KSrHfBiO<sub>6</sub> (F-43m, #216) / PBEsol / lattice constant a 8.254 Å / density 7.209 g/cm³ / mean distance to the nearest neighbour 2.223 Å
ZrTaSi<sub>2</sub> (Pmmm, #47) / PBEsol / lattice constant a 3.710 Å / lattice constant b 3.792 Å / lattice constant c 4.673 Å / density 8.293 g/cm³ / mean distance to the nearest neighbour 2.652 Å
Y<sub>3</sub>Fe<sub>3</sub>Ga<sub>8</sub> (Immm, #71) / PBE / lattice constant a 4.236 Å / lattice constant b 9.250 Å / lattice constant c 12.50 Å
monoclinic CoGe / PBE / lattice constant a 11.73 Å / lattice constant b 3.761 Å / lattice constant c 4.932 Å / density 8.138 g/cm³ / mean distance to the nearest neighbour 2.400 Å / β of the conventional cell 99.42 ° [experiment: a = 11.65, b = 3.807, c = 4.945 Å (on the paper's own axes), density = 8.24 g/cm³ (Ni3Sn4 type, pycnometric)]
Ta5NbC3 (Cm) / r2SCAN / lattice constant a 16.18 Å / lattice constant b 3.115 Å / lattice constant c 4.947 Å / density 13.77 g/cm³ / mean distance to the nearest neighbour 2.188 Å / β of the conventional cell 90.01 °
Sr2TiSnO6 (P4/mmm), at 8 GPa / PBEsol / lattice constant a 3.932 Å / lattice constant c 7.833 Å / density 6.003 g/cm³ / mean distance to the nearest neighbour 2.095 Å / shortest distance from Sn to its first shell of neighbours 1.966 Å / longest distance from Sn to its first shell of neighbours 2.026 Å
MgLaLuO<sub>4</sub> (I4mm, #107) / PBEsol / lattice constant a 3.808 Å / lattice constant c 11.97 Å / density 7.694 g/cm³ / mean distance to the nearest neighbour 2.045 Å
Cd<sub>4</sub>MgZnSe<sub>2</sub>Te<sub>4</sub> (P3m1, #156) / PBEsol / lattice constant a 4.421 Å / lattice constant c 21.63 Å / density 5.479 g/cm³ / mean distance to the nearest neighbour 2.670 Å
Zn2SSe (P3m1), +1.5% uniaxial strain along [11-20] / r2SCAN / lattice constant a 3.903 Å / lattice constant c 25.51 Å / density 4.724 g/cm³ / mean distance to the nearest neighbour 2.368 Å / shortest distance from Zn to its first shell of neighbours 2.330 Å / longest distance from Zn to its first shell of neighbours 2.462 Å
CsVF<sub>6</sub> (P4<sub>2</sub>/mcm, #132) / PBE+U / lattice constant a 5.574 Å / lattice constant c 10.60 Å
MoSiC<sub>2</sub> (P6<sub>3</sub>mc, #186), (0001) plane strained biaxially by -1% / PBE / lattice constant a 3.083 Å / lattice constant c 11.24 Å / density 5.315 g/cm³ / mean distance to the nearest neighbour 1.928 Å / shortest distance from Si to its first shell of neighbours 1.869 Å / longest distance from Si to its first shell of neighbours 1.954 Å
HfIr<sub>3</sub>Rh<sub>3</sub>As<sub>4</sub> (Amm2, #38), (100) plane strained biaxially by -1% / PBE / lattice constant a 3.785 Å / lattice constant b 7.241 Å / lattice constant c 12.68 Å / density 13.03 g/cm³ / mean distance to the nearest neighbour 2.467 Å / shortest distance from Ir to its first shell of neighbours 2.380 Å
SnSSe, sheet / PBE / lattice constant a 3.785 Å / mean distance to the nearest neighbour 2.657 Å / height between the outermost atoms 3.074 Å / shortest distance from Sn to its first shell of neighbours 2.627 Å / longest distance from Sn to its first shell of neighbours 2.718 Å
21R-SiC (R3m), +1.5% biaxial strain in the (11-20) plane / LDA / lattice constant a 3.098 Å / lattice constant c 53.45 Å / density 3.178 g/cm³ / mean distance to the nearest neighbour 1.887 Å / shortest distance from Si to its first shell of neighbours 1.887 Å / longest distance from Si to its first shell of neighbours 1.910 Å [experiment: unstrained SiC (21R, R3m): a = 3.079, c = 52.88 Å; unstrained SiC (6H, P63mc): density = 3.22 g/cm³ (ceramic, 298 K, hot-pressed SiC-N grade, minor sintering additives, about 0.6 wt% O)]
FeNbO<sub>2</sub>F<sub>2</sub> (Imma, #74) / PBE+U / lattice constant a 5.519 Å / lattice constant b 10.31 Å / lattice constant c 5.257 Å
ordered LiTa<sub>0.5</sub>Nb<sub>0.5</sub>O<sub>3</sub> (Amm2, #38), (100) plane strained biaxially by +3% / PBE / lattice constant a 5.596 Å / lattice constant b 6.834 Å / lattice constant c 7.862 Å / density 4.239 g/cm³ / mean distance to the nearest neighbour 1.923 Å / shortest distance from Li to its first shell of neighbours 2.018 Å